Simulation summary

Cu2ZnSnSe2S2 (P-421m), 2 + 2 superlattice
functional: PBEsol
G_Hill: 27.64 GPa
isotropic Young's modulus in the Voigt–Reuss–Hill (VRH) scheme: 73.55 GPa
Poisson's ratio (Hill): 0.330
longitudinal wave speed c_L in a polycrystal: 4.547 km/s
transverse sound velocity v_t of the polycrystalline aggregate: 2.289 km/s
Debye temperature derived from elastic moduli: 277.1 K

Cs₄Na₂Li₂TeSe₃ (Fmm2, #42)
functional: PBEsol
remark: without LO-TO splitting
maximum zone-center phonon frequency (no LO-TO splitting): 284 cm⁻¹

CaCoF6 (R-3m)
functional: PBEsol
remark: doubtful; without LO-TO splitting
maximum zone-center phonon frequency (no LO-TO splitting): 622 cm⁻¹

BaSrTe₂O₆ (R-3, #148)
functional: HISS
volume: 19.3 Å³/atom

CaPN (P21/m)
functional: r²SCAN
softest optical mode frequency at q = 0 (negative if unstable): 119.7 cm⁻¹

Ti₆AlSn (P4/mmm, #123)
functional: LDA
remark: doubtful: it includes the strain energy of another functional's geometry
enthalpy of formation: -0.28 eV atom⁻¹

VSe₂ (R3m, #160)
functional: r²SCAN+D3(BJ)
remark: without LO-TO splitting
maximum zone-center phonon frequency (no LO-TO splitting): 356 cm⁻¹

K₂Al₂SeS₃ (P1, #1)
functional: PBEsol
G_Hill: 6.51 GPa
isotropic Young's modulus in the Voigt–Reuss–Hill (VRH) scheme: 17.23 GPa
highest zone-center phonon frequency of the computed cell: 517.3 cm⁻¹
energy relative to the composition-weighted average of KAlS₂ and KAlSe₂ in their C2 forms: -1.686 meV atom⁻¹
Poisson's ratio (Hill): 0.324
longitudinal wave speed c_L in a polycrystal: 3.467 km/s

Ca₂Rh₂Zn (Immm, #71)
functional: PBEsol
Debye temperature derived from elastic moduli: 283.0 K

Sn₇S₃Se₄ (R3m, #160)
functional: HSE06
volume: 26.0 Å³/atom

Fe₄BiAs (Imma, #74)
functional: LDA
magnetic moment: 1.71 Bohr magnetons per atom

CdZn₇Se₂Te₆ (Pmm2, #25), (010) in-plane biaxial strain of -0.8%
functional: PBEsol
remark: doubtful
static k value: 11.5

TiGe₂O₆ (P-31m, #162)
functional: r²SCAN+rVV10
volume: 9.5 Å³/atom

InGa₂P₂As (I-4m2, #119)
functional: LDA
volume: 22.3 Å³/atom

Tl3H2F (I4/mmm)
functional: MVS
remark: doubtful
hole effective mass m_h* harmonically averaged over directions: 0.757 mₑ

K₂MnCl₄Br₂ (I4/mmm, #139)
functional: r²SCAN
enthalpy of formation: -1.64 eV atom⁻¹

Ti₂Ni₅Pd (C222, #21)
functional: PET-OMat-S (machine-learned potential)
volume: 12.4 Å³/atom

BaCaPt₂O₆ (Amm2, #38)
functional: HSE06
volume: 12.5 Å³/atom

SiO₂ (Cc, #9), (010) in-plane biaxial strain of -0.8%
functional: r²SCAN
remark: without LO-TO splitting
maximum zone-center phonon frequency (no LO-TO splitting): 1253 cm⁻¹
experimental value: unstrained SiO2 (rutile (stishovite), P42/mnm): highest zone-centre phonon 967 cm⁻¹ (Raman scattering)

VRh (Cmmm, #65), (100) in-plane biaxial strain of +3%
functional: r²SCAN
remark: without LO-TO splitting
maximum zone-center phonon frequency (no LO-TO splitting): 327 cm⁻¹

Mg4HfGeO8 (F-43m)
functional: r²SCAN
softest optical mode frequency at q = 0 (negative if unstable): 146.8 cm⁻¹
mean phonon thermal conductivity κ_ph at a temperature of 300 K: 12.21 W/mK
mean phonon thermal conductivity κ_ph at room temperature, excluding phonon-isotope scattering: 12.40 W/mK

GaIn3BAs5 (Cm)
functional: AM05
calculated E_gap: 0.00 eV

ZrAgGa₂ (P4/mmm, #123)
functional: PET-OMAD-S (machine-learned potential)
K_0: 106 GPa

Ba₄PdP (P2/m, #10)
functional: optB88-vdW
DOS near E_F (about ±0.4 eV): 0.772 states/eV per atom